Simulation summary

We ran GGA-PBE on ErNiSb (F-43m) (remark: doubtful) and found that its density of states N(E) averaged over approximately E_F ± 0.2 eV is 1.537 states/eV per atom and its spin polarisation near the Fermi level is -80.59 %. We ran r²SCAN on PbVO3 (P4mm) ((001) plane strained biaxially by +2.25%, remaining dimensions unchanged) (remark: doubtful) and found that its reciprocal of the direction-averaged inverse hole effective mass is 8.106 m0. When a two-dimensional (2D) nanosheet of Ti2Cl3Br3 (under an in-plane biaxial strain of +2%) is calculated with GGA-PBEsol (remark: doubtful), the ionization potential is 5.08 eV. In the lab, CoSi2 (Fm-3m) shows a Young's modulus of 160 GPa. We ran r²SCAN on CoSi2 (I4/mmm) and found that its N(E_F) is 0.254 states/eV per atom, its mean carrier speed at the Fermi energy is 7.709 10⁵ m/s, its shear modulus (VRH average) is 88.77 GPa, its Hill-averaged Young's modulus is 230.2 GPa, its energy difference ΔE with respect to the fluorite structure is 432.8 meV atom⁻¹ and its ν_H is 0.297. When Gd5Fe4Ni2In11 (Cmmm) is calculated with PBE+U, the a is 14.66 Å, the unit-cell parameter b is 14.67 Å and the length of lattice vector c is 4.396 Å. When TiWAlC (P-6m2) (at 8 GPa) is calculated with PBEsol+SOC, the density of states N(E) averaged over approximately E_F ± 0.2 eV is 0.536 states/eV per atom. In the lab, ZrTiO4 (alloy, Pbcn) shows a band gap of 3.65 eV (diffuse reflectance at room temperature). We ran GGA-PBEsol on ZrTiO4 (P21/m) (remark: doubtful: the cell's symmetry or starting geometry may have kept it from a lower structure) and found that its computed band gap is 3.09 eV. We ran PET-OMAD-S (machine-learned potential) on Cd4HgS5 (P3m1) and found that its average volume per atom is 24.9 Å³/atom. When Ge3Si3N8 (P-6) (+1% uniaxial strain along [0001]) is calculated with PBE+D3(BJ), the reciprocal of the direction-averaged inverse hole effective mass is 1.298 m0. Experimentally, unstrained AlH3 (Pnnm) has a volume of 9.52 Å³/atom (293 K, diffraction). We ran GGA-PBEsol on AlH3 (R-3c) (-2.4% biaxial strain in the (0001) plane) and found that its average volume per atom is 7.7 Å³/atom. We ran GGA-PBE on K2LiFeH6 (P4/mmm) and found that its average volume per atom is 11.9 Å³/atom. When Fe0.5Ni0.5 (alloy, Fm-3m) is measured, the ordered moment is 2.6 μB (for Fe, neutron diffraction and magnetometry). When NiFe (I4_1/amd) is calculated with GGA-PBE, the density of states N(E) averaged over approximately E_F ± 0.2 eV is 1.033 states/eV per atom, the mean carrier speed at the Fermi energy is 2.607 10⁵ m/s, the spin polarisation near the Fermi level is -70.04 %, the maximum local spin moment is 2.657 Bohr magnetons, the direction-averaged Drude plasma frequency is 5.880 eV and the unscreened plasma energy in the basal plane is 5.791 eV.